Within MACE-MPA-0 (machine-learned potential), Ir1 Mn1 Nb1 Ni1 [Pmm2, No. 25] (-1% uniaxial deformation along [100]) is found to have a volume per atom of 14.2 A^3/atom. Al3 In1 P4 [P-43m, No. 215] (-1% uniaxial deformation along [001]) was studied in DFT (PBEsol), where its volume per atom equals 21.5 A^3/atom. Within SevenNet-0 (machine-learned potential), AgBi2S3Br [P21/m] (-2.4% uniaxial strain along [100]) is found to have a volume per atom of 24.7 A^3/atom. Within DFT (PBE), Ce1 Ga2 Sb1 Ti2 [P4mm, No. 99] is found to have a volume per atom of 21.6 A^3/atom. B2 AuCd was studied in DFT (PBEsol), where its volume per atom equals 18.3 A^3/atom. Experiment gives it a volume of 18.30 Å³/atom (diffraction). Within PET-OMAD-S (machine-learned potential), Nb8CN7 [C2/m] (-0.5% uniaxial strain along [100]) is found to have a volume per atom of 10.5 A^3/atom. Au1 Sc1 Zn2 [Fm-3m, No. 225] was studied in DFT (PBE), where its volume per atom equals 16.6 A^3/atom. Within DFT (PBEsol), B3 TiC is found to have a volume per atom of 12.9 A^3/atom. Experimentally, TiC (Fm-3m) has a volume of 10.13 Å³/atom (diffraction). Within PBE+D3(BJ), Mo3 Re1 S8 [P-6m2, No. 187] is found to have a volume per atom of 17.1 A^3/atom. Within PBEsol+D3(BJ), LuGaO3 [P63/mmc] (+0.5% biaxial strain in the (0001) plane) is found to have a volume per atom of 11.8 A^3/atom. O5 Si1 W1 [I4mm, No. 107] (P = 6 GPa) was studied in PET-OMAD-S (machine-learned potential), where its volume per atom equals 14.2 A^3/atom. O3 V1 Y1 [P6_3/mmc, No. 194] was studied in DFT (PBEsol), where its volume per atom equals 12.2 A^3/atom. In the lab, O3 V1 Y1 (Pnma) shows a volume of 11.14 Å³/atom (diffraction). Within PBE+U, CsInVO4 [Imm2] is found to have a volume per atom of 21.8 A^3/atom. As2 Ca4 Se1 [P-6m2, No. 187] was studied in optB88-vdW, where its volume per atom equals 36.9 A^3/atom. rhombohedral CsGeBr3 [R3m, No. 160] (biaxially strained by -2% in the (0001) plane) was studied in DFT (PBE) (remark: doubtful), where its volume per atom equals 38.3 A^3/atom. Within PET-OMat-S (machine-learned potential), Co1 Ir2 Pt1 Si4 [Pm, No. 6] is found to have a volume per atom of 14.1 A^3/atom. Al3 Ga2 In1 N6 [P3m1, No. 156] (biaxially strained by -0.8% in the (11-20) plane) was studied in MACE-MPA-0 (machine-learned potential), where its volume per atom equals 11.7 A^3/atom. Within MACE-MPA-0 (machine-learned potential), Al1 Ga1 O6 Sc2 [R3, No. 146] (biaxially strained by +1.5% in the (0001) plane) is found to have a volume per atom of 10.8 A^3/atom. ScGa3O6 [Cm] (+1.6% biaxial strain in the (001) plane) was studied in DFT (PBEsol), where its volume per atom equals 10.7 A^3/atom. Within DFT-LDA, Mg1 Pb1 Pt1 [Imma, No. 74] is found to have a volume per atom of 19.8 A^3/atom. Au1 Mn2 Zn1 [P4/mmm, No. 123] (+2.25% uniaxial deformation along [110]) was studied in SevenNet-0 (machine-learned potential) (remark: not the ground state), where its volume per atom equals 16.0 A^3/atom. Within DFT (PBEsol), Hg4 Se5 Zn1 [R3m, No. 160] (-1% uniaxial deformation along [0001]) is found to have a volume per atom of 27.6 A^3/atom. Within DFT (PBEsol), monoclinic ZrO2 [P21/c] (-1.5% biaxial strain in the (001) plane) is found to have a volume per atom of 11.5 A^3/atom. Experiment gives unstrained ZrO2 (P21/c) a volume of 11.72 Å³/atom (diffraction). In2GeSiO7 [Cm] was studied in SevenNet-0+D3(BJ) (machine-learned potential), where its volume per atom equals 12.7 A^3/atom.